According to DFT (r2SCAN), Ta2ZrC3 [Immm] has a heat of formation of -0.8 eV/atom.
According to r²SCAN+rVV10, eta′-Sn5Cu6 has a modulus of rigidity of 46 GPa and a Young's modulus of 120 GPa. Measurements on Sn5Cu6 (C2/c) find a shear modulus of 32.68 GPa (293 K, from Young's modulus and Poisson's ratio measured in compression) and a Young's modulus of 112.3 GPa (nanoindentation).
At the DFT (r2SCAN) level, the (110) facet of B2 PtZr shows a workfunction of 3.7 eV.
According to r²SCANh, RuCa2Ge2 [C2/m] has a density of 5.02 g/cm3 and an energy above the convex hull of competing phases of 51 meV per atom.
At the HSE06, as a correction to r²SCAN level, the (001) surface of Hf3SiO8 [I-42m] (remark: about 0.4 eV less on a face of like energy) shows an electron affinity χ calculated with HSE06 of 2.51 eV and a HSE06 ionization potential of 8.82 eV.
At the a learned potential, harmonic, on a structure that the potential relaxed and DFT didn't level, YLa4Te7 [C2/m] shows a lowest Γ-point optical phonon frequency from a machine-learned potential (negative if imaginary) of 8 cm⁻¹, a ML-potential frequency of the top Gamma-point phonon excluding the LO shift of 183 cm⁻¹, a lowest cell-doubling zone-boundary phonon frequency (MLIP, imaginary modes shown as negative) of -9 cm⁻¹, a largest imaginary phonon frequency from a machine-learning potential (given as negative, 0 if none) of -9 cm⁻¹ and a highest phonon frequency from a machine-learned interatomic potential of 187 cm⁻¹.
At the r²SCAN+rVV10 level, Hf2GeSb3 [P-4m2] shows a density of 9.99 g/cm3, an energy above the convex hull of competing phases of 3 meV per atom, a cohesive energy per atom of 4.83 eV/atom and a D(EF) of 0.31 per eV per atom.
According to hybrid DFT (HSE06), HfK4Se4 [P42/nmc] has a calculated VBM–CBM gap of 3.7 eV.
According to DFT (r2SCAN), Y2SiTe [R-3m] has a density of 5.02 g/cm3, an energy above the convex hull of competing phases of 9 meV per atom, a cohesive energy per atom of 5.10 eV/atom and a D(EF) of 0.11 per eV per atom.
At the r²SCAN+rVV10 level, the (100) facet of RuSc5 [C2/m] shows a surface energy γ of 1.2 J m-2.
At the RPA, on RPBE's structures level, the (103) facet of AgPd2 [I4/mmm] shows a H adsorption energy (RPA) of -0.52 eV, a RPA adsorption energy of CO of -1.46 eV and a RPA adsorption energy of H relative to that of CO of 0.94 eV.
At the r²SCAN+rVV10 level, MoAs (molybdenum monoarsenide) [P-6m2] shows a modulus of rigidity of 121 GPa and a Young's modulus of 302 GPa.
According to DFT (r2SCAN), AuSi15B8P8 [C2] has a calculated VBM–CBM gap of 0.0 eV.
At the r²SCAN+U level, MoLuO3 [Pnma] shows a cell volume per atom of 12 A^3/atom.
At the r²SCAN+U level, Pb2MgTeO6 [C2/m] shows a magnetization M of 0.0 Bohr magnetons per atom.
At the DFT (r2SCAN) level, a neutral sulfur-site vacancy (V_S) in Sc3SiS2 [Cmcm] (S-rich chemical potentials) shows a formation energy E_f of 4.4 eV.